Simulation summary

BaSrMgReO$_6$ in F-43m, +0.75% uniaxial strain along [001]
functional: PW91
average DOS within approximately ±0.2 eV of the Fermi level: 0.391 states/eV per atom
spin polarization ratio near the Fermi energy: 77.75 %
largest single-site spin moment (m$_{max}$): 0.659 Bohr magnetons

W$_2$Mo$_2$S$_7$Se in P3m1, +1% biaxial strain in the (0001) plane
functional: PBEsol
electron effective mass: 0.60 m₀

Ti3Ni3Ga2B in Amm2, +2% biaxial strain in the (001) plane
functional: LDA
theoretical bandgap: 0.00 eV

Na2ZnTaO4 in P-6m2
functional: r2SCAN
average DOS within approximately ±0.2 eV of the Fermi level: 0.116 states/eV per atom

SrCuSb in P6$_3$/mmc, -1% uniaxial strain along [0001]
functional: r2SCAN
average Poisson strain: 0.170 %

willemite-II Si3N4 in I-43d
functional: PBEsol
lowest Γ-point phonon frequency excluding acoustic modes (imaginary reported as negative): 272.7 cm⁻¹
orientationally averaged electronic relative permittivity ε$_r$,∞: 4.735
experiment: Si3N4 (P63/m): electronic permittivity = 4

MgZnO$_2$ in R-3m, -2.25% uniaxial strain along [0001]
functional: PBE+U+D3(BJ)-ATM
static ε$_r$: 15.6

B1 strontium oxide
functional: PET-MAD-S 1.6 (machine-learned potential)
mean atomic volume: 17.2 Å³/atom
experiment: volume = 17.19 Å³/atom (298 K, diffraction)

AgInSn$_2$ in P-6m2
functional: r2SCAN
enthalpy of formation: 0.12 eV per atom

HfVSe4 in P2/m
functional: r2SCAN
total magnetic moment per atom: 0.19 Bohr magnetons per atom

GaB$_2$As$_2$Sb in P3m1
functional: LDA
enthalpy of formation: 0.17 eV per atom

TaTiRu$_2$ in P4/mmm, +3% biaxial strain in the (100) plane
functional: MACE-MPA-0 (machine-learned potential)
E$_{strained}$ − E$_{unstrained}$: 27.64 meV per atom
average in-plane stress (tensile positive): 10.20 GPa

Co$_3$Ru$_2$Si$_{10}$ in I4/mmm
functional: PET-OMat-S (machine-learned potential)
bulk modulus B: 157 GPa

KNaTa2S6 in P4/mmm
functional: RPBE
enthalpy of formation: -0.96 eV per atom

layered lithium nickel oxide in R-3m
functional: revPBE
average DOS within approximately ±0.2 eV of the Fermi level: 0.612 states/eV per atom
average electron speed at the Fermi level: 1.577 10⁵ m/s
spin polarization ratio near the Fermi energy: 100 %
largest single-site spin moment (m$_{max}$): 0.787 Bohr magnetons

Al$_4$As$_3$P in P3m1
functional: PBEsol
enthalpy of formation: -0.46 eV per atom